First-principles data

wurtzite GaN, pressurized to 12 GPa by GFN1-xTB (tight binding) => cell volume per atom 11.7 Å³ per atom [experiment: GaN (P63mc) at ambient pressure: volume = 11.52 Å³/atom (diffraction)]
hexagonal NaNbS2 [P6_3/mmc, no. 194] by PET-OMAD-S (machine-learned potential) => cell volume per atom 17.5 Å³ per atom [experiment: volume = 17.81 Å³/atom (diffraction)]
cubic K3AuO [Pm-3m, no. 221], -1.5% (001) biaxial strain by PBEsol => cell volume per atom 27.3 Å³ per atom [experiment: unstrained K3AuO (Pm-3m): volume = 28.78 Å³/atom (diffraction)]
Ga2PN [P-4m2] by vdW-DF2 => cell volume per atom 17.5 Å³ per atom